Simulation summary

Task: estimate the WC result for Mg2CdZn3Se6 (P3m1) (+1% (11-20) biaxial strain, out-of-plane dimension fixed).
Answer: m_h* (harmonic average over directions) 0.400 m_0, E(ε) − E(0) 2.007 meV atom⁻¹ and mean in-plane stress (negative in compression) 1.236 GPa

Task: estimate the PBE result for HgBe3S4 (Cm).
Answer: m_h* (harmonic average over directions) 0.649 m_0

Q: What does PBE give for CsRbO (F-43m) (-1.5% (001) biaxial strain) (remark: doubtful)?
A: The m_h* (harmonic average over directions) is 2.261 m_0.

Q: What does PBE give for YSc6InN8 (C2/m) (+1.6% [001] uniaxial strain)?
A: The m_h* (harmonic average over directions) is 0.395 m_0, the E(ε) − E(0) is 2.456 meV atom⁻¹ and the uniaxial stress (+ tensile, − compressive) is 4.074 GPa.

Task: estimate the PBE result for ordered MnS0.5Te0.5 (Pm) (+1.5% [100] uniaxial strain, lateral dimensions fixed) (remark: doubtful: the gap is so narrow that the bands may be inverted).
Answer: m_h* (harmonic average over directions) 0.543 m_0

Q: What does rSCAN give for Sc2SSe2 (P-6m2)?
A: The m_h* (harmonic average over directions) is 0.253 m_0.

Task: estimate the PBEsol+D3(BJ) result for LaSO (Cmce) (+0.75% [100] uniaxial strain) (remark: doubtful).
Answer: m_h* (harmonic average over directions) 0.853 m_0

Task: estimate the PBE result for AgBiV4O12 (P-1) (remark: doubtful).
Answer: m_h* (harmonic average over directions) 5.958 m_0

Task: estimate the PBEsol result for Mg2BeZn3Te6 (P3m1).
Answer: m_h* (harmonic average over directions) 0.276 m_0

Q: What does rev-vdW-DF2 give for NaLiNb2O6 (R3) (+2.4% biaxial strain in the (0001) plane) (remark: doubtful)?
A: The m_h* (harmonic average over directions) is 3.390 m_0.

Task: estimate the PBE result for ordered Mg0.2Zn0.8O (R3m) (-1.5% (0001) biaxial strain).
Answer: m_h* (harmonic average over directions) 0.574 m_0, E(ε) − E(0) 4.458 meV atom⁻¹ and mean in-plane stress (negative in compression) -3.671 GPa

Q: What does r²SCAN+D4 give for CaMg2Bi2 (P-3m1)?
A: The m_h* (harmonic average over directions) is 0.152 m_0, the Voigt–Reuss–Hill shear modulus is 26.79 GPa, the E_VRH is 65.66 GPa, the second-order elastic constant C11 is 78.38 GPa and the second-order elastic constant C12 is 26.47 GPa.
As measured, CaMg2Bi2 (P-3m1) has a hole mass of 0.46 m_e (single crystal, density-of-states mass from room-temperature Seebeck and Hall data).